DFT results

Compound & Space group & Case & experimental value & Functional & Remark & Result \\
\hline
wurtzite indium antimonide & - & - & InSb (F-43m): bulk modulus = 46.6 GPa (293 K) & PBE & - & compression modulus 37 GPa \\
CrO & P42/mmc & +1.6% biaxial strain in the (001) plane & - & LDA+U & - & net magnetic moment μ 0.00 μ_B/atom \\
ClHOTi & #25 & (001)-plane biaxial strain: +0.8% & - & MACE-MPA-0 (machine-learned potential) & - & strain energy 0.608 meV atom⁻¹; mean in-plane normal stress in the tension-positive convention 0.923 GPa \\
C$_{2}$Nb$_{2}$Sr & #10 & +2% (010) biaxial strain, out-of-plane dimension fixed & - & SevenNet-l3i5 (machine-learned potential) & - & strain energy 11.32 meV atom⁻¹; mean in-plane normal stress in the tension-positive convention 4.762 GPa \\
MnFeSe2 & P-4m2 & - & - & PBE & doubtful: it includes the strain energy of another functional's geometry & heat of formation -0.28 eV/atom \\
S$_{6}$SnV$_{2}$ & - & 2D slab & - & PBEsol & - & net magnetic moment μ 0.17 μ_B/atom \\
MgNi$_{4}$O$_{8}$Sr$_{3}$ & #47 & - & - & PBE+U & - & heat of formation -1.86 eV/atom \\
BiNa$_{6}$P & #187 & - & - & r2SCAN+D3(BJ) & doubtful: it includes the strain energy of another functional's geometry & heat of formation -0.48 eV/atom \\
ordered HfS$_{1.5}$Se$_{0.5}$ & #156 & - & - & PBE & doubtful: it includes the strain energy of another functional's geometry & heat of formation -1.58 eV/atom \\
C$_{2}$K$_{2}$Pt & #164 & +3.6% [11-20]/[1-100] shear strain & - & PBE & - & calculated band gap 0.88 eV \\
In2GaAlO6 & P-6m2 & at 4 GPa & - & r2SCAN & - & m$_{h}$* (harmonic average over directions) 1.898 m_0 \\
ordered Ge$_{0.1875}$Si$_{0.8125}$ & #6 & +1.5% (001) biaxial strain, out-of-plane dimension fixed & - & GFN1-xTB (tight binding) & - & m$_{h}$* (harmonic average over directions) 0.287 m_0 \\
Li$_{4}$O$_{4}$Sn & #2 & - & - & PBE0@PBE & - & calculated E$_{g}$^dir 4.925 eV \\
MgMnBi & F-43m & - & - & PBEsol & - & heat of formation 0.22 eV/atom \\
zinc-blende CdS & F-43m & +2% uniaxial strain along [001], other dimensions held & unstrained CdS (hawleyite, F-43m): refractive index = 2.5 (at 589 nm); unstrained CdS (zincblende, F-43m): electronic permittivity = 5.27 & PBEsol & doubtful & mean clamped-ion dielectric constant 6.536; orientationally averaged refractive index in the long-wavelength limit 2.557 \\
CdLi$_{2}$Sb$_{2}$Sr & #26 & - & - & HSE06+D3(BJ) & - & calculated E$_{g}$^dir 1.063 eV \\
SSeTeZn$_{3}$ & #156 & - & - & PET-MAD-S 1.6 (machine-learned potential) & - & heat of formation -0.78 eV/atom \\
NbWMo2 & Pm & +1% biaxial strain in the (001) plane & - & PBEsol & - & electronic density of states near the Fermi level (within about 0.2 eV) 0.437 states/eV per atom; strain energy 3.636 meV atom⁻¹; mean in-plane normal stress in the tension-positive convention 4.007 GPa \\
ordered Ba$_{0.5}$Ca$_{0.5}$TiO$_{3}$ & #123 & (001)-plane biaxial strain: +1% & - & PET-MAD-S 1.6+D3(BJ) (machine-learned potential) & - & lowest zone-center optical phonon frequency (negative if imaginary) -169.3 cm-1 \\
Cr2Te3 & R-3 & - & Cr2Te3 (P-31c): net moment = 0.8 μB/atom (from magnetisation measurements) & LDA & - & net magnetic moment μ 0.02 μ_B/atom \\
Sn8S3Se5 & C2/m & - & - & HSE06 & doubtful: the step to a band edge, which was taken from another method's bands, may not hold here & calculated band gap 0.00 eV \\
CuSbCl4 & C2/m & - & - & PBE+D3(BJ) & - & a-axis length 11.88 angstrom; lattice parameter b 3.758 angstrom; cell parameter along the c axis 6.626 angstrom; D$_{calc}$ 3.697 g cm⁻³; average nearest-neighbor distance ⟨d$_{NN}$⟩ 2.586 angstrom; conventional unit cell angle β 96.51 degrees \\
Ge3Si & P21/m & - & - & GFN1-xTB (tight binding) & - & V/N 23.7 A^3/atom \\
As$_{2}$Mg$_{4}$Te & #187 & - & - & PBEsol+SOC & - & V/N 29.4 A^3/atom \\
SSeZr & - & 2D slab & - & WC+SOC & - & calculated E$_{g}$^dir 1.080 eV \\
ordered Cd$_{0.5}$Zn$_{0.5}$Se & #160 & (0001)-plane biaxial strain: +4.5% & - & Stillinger-Weber (force field) & - & strain energy 38.66 meV atom⁻¹; mean in-plane normal stress in the tension-positive convention 5.239 GPa \\
In$_{2}$N$_{4}$ScY & #69 & - & - & LDA & - & m$_{h}$* (harmonic average over directions) 0.480 m_0 \\
Mg2ZnO3 & C2/m & -3% biaxial strain in the (010) plane, other dimensions held & - & PBE & - & calculated band gap 3.22 eV \\
Ca$_{2}$Cu$_{3}$O$_{6}$Sr & #65 & - & - & PBEsol & doubtful: it includes the strain energy of another functional's geometry & heat of formation -1.85 eV/atom \\
rock-salt TiC & Fm-3m & +2% biaxial strain in the (111) plane & - & PBEsol & - & lowest zone-center optical phonon frequency (negative if imaginary) 489.4 cm-1 \\
Se & C2/m & at 6 GPa & Se (trigonal) at ambient pressure: band gap = 1.85 eV (at low temperature) & LDA & - & calculated band gap 0.00 eV \\
C$_{2}$NbSi & #156 & - & - & PET-OMAD-S (machine-learned potential) & - & V/N 12.2 A^3/atom \\